First-principles data

We ran PBE0@PBE on cubic perovskite ZrCaO₃ and found that its calculated minimum vertical band gap is 6.352 eV.

When thortveitite-type V₂Zn₂O₇ is calculated with GW (G₀W₀@PBE), the calculated minimum vertical band gap is 3.948 eV.

When SnSiO₄ [P2₁/c] (+2% strain applied along the [100] axis) is calculated with GGA-PBEsol, the calculated minimum vertical band gap is 1.960 eV.

We ran revTPSS on YIn₃Sc₄N₈ [Pm] and found that its calculated minimum vertical band gap is 1.029 eV.

When β-Si3N4 [P63/m] (started as P63/m) is calculated with HSE06 hybrid DFT, the calculated minimum vertical band gap is 5.935 eV. In the lab, Si3N4 (c (cubic), Fd-3m) shows a band gap of 4.8 eV.

When SnHfGe₂O₈ [Cmm2] (-2.4% equibiaxial strain in (010)) is calculated with GGA-PBEsol, the calculated minimum vertical band gap is 2.312 eV.

When Li₆O₂ClBr [P4/mmm] (+2% equibiaxial strain in (001)) is calculated with GGA-PBEsol, the calculated minimum vertical band gap is 4.439 eV.

When Sn₃GeO₈ [Cmmm] is calculated with GGA-PBE, the calculated minimum vertical band gap is 0.635 eV.

When a two-dimensional crystal of AlTe is calculated with LAK, the calculated minimum vertical band gap is 2.180 eV.

We ran HSE06@PBE on ZrSiO₄ [Cmmm] (pressure: 3 GPa) and found that its calculated minimum vertical band gap is 3.424 eV.

When Ge₃Cl₈ [P2₁/c] (-0.8% strain applied along the [010] axis) is calculated with HSE06@PBE, the calculated minimum vertical band gap is 2.480 eV.

When Mo₂S₃Te [P3m1] (-1% strain applied along the [112̄0] axis) is calculated with GLLB-SC, the calculated minimum vertical band gap is 0.847 eV.

We ran HSE06 hybrid DFT on TiPbO₃ [Amm2] and found that its calculated minimum vertical band gap is 3.476 eV.

We ran HSE06 hybrid DFT on KLaHfTiO6 [F-43m] (at 12 GPa) and found that its calculated minimum vertical band gap is 4.043 eV.

When CdZnIn4O8 [F-43m] is calculated with MS2, the calculated minimum vertical band gap is 1.352 eV.

We ran DFT-LDA on PbAg₄SrO₄ [C2] (+3% equibiaxial strain in (010)) and found that its calculated minimum vertical band gap is 1.883 eV.

When ZnNiLa₂O₆ [R3̄] (+3% strain applied along the [0001] axis) is calculated with GGA-PBEsol, the calculated minimum vertical band gap is 0.957 eV.

When WPbLi₂O₆ [P4/m] is calculated with GW (G₀W₀@PBE), the calculated minimum vertical band gap is 0.615 eV.

We ran PBEsol0 on TaGaCl₈ [P2] and found that its calculated minimum vertical band gap is 4.692 eV.

We ran DFT-LDA on WSTe [P6̄m2] (keeping the ReSTe lattice) (remark: doubtful: the gap is so narrow that the bands may be crossed or inverted) and found that its calculated minimum vertical band gap is 0.211 eV.

When Na₃H₆NbO₇ [R3] (keeping the Na₃H₆VO₇ lattice) is calculated with DFT-LDA, the calculated minimum vertical band gap is 4.799 eV.

When orthorhombic tridymite (SiO₂) [C222₁] (+1.5% equibiaxial strain in (001)) is calculated with HSE06@PBE, the calculated minimum vertical band gap is 7.356 eV. Experimentally, unstrained SiO2 (P42/mnm) has an optical gap of 8.75 eV (single crystal, 290 K, optical absorption threshold).

We ran rev-vdW-DF2 on VOCl₃ [P4₂/mnm] (pressure: 1.5 GPa) and found that its calculated minimum vertical band gap is 1.096 eV.

When RuPtP2F2 [P3m1] (at 1.5 GPa) is calculated with revPBE, the calculated minimum vertical band gap is 1.101 eV.